Simulation summary

formula & symmetry & functional & volume [Å³/atom] & experiment \\
\hline
zinc-blende InP & F$\bar{4}$3m & DFT-r2SCAN & 25.8 & volume = 25.41 Å³/atom (diffraction) \\
Zn$_2$KRbF$_6$ & Fm$\bar{3}$m & DFT-PBE & 14.4 & - \\
ordered Sn$_{0.2}$Si$_{0.7}$Ge$_{0.1}$ & Cm & MACE-MPA-0 (machine-learned potential) & 23.3 & - \\
Al$_2$ScInO$_6$ & Cm & SevenNet-0 (machine-learned potential) & 11.9 & - \\
Na$_3$As$_2$PH$_{18}$ & P$\bar{3}$m1 & DFT-PBE & 9.3 & - \\
ordered W$_{0.5}$Mo$_{0.5}$Se$_2$ & Pmmn & r2SCAN+D3(BJ)-ATM & 20.8 & - \\
B$_3$N$_2$P & Imm2 & DFT (LDA) & 7.5 & - \\
HfO2 & Pbca & DFT-r2SCAN & 11.5 & volume = 11.04 Å³/atom (diffraction) \\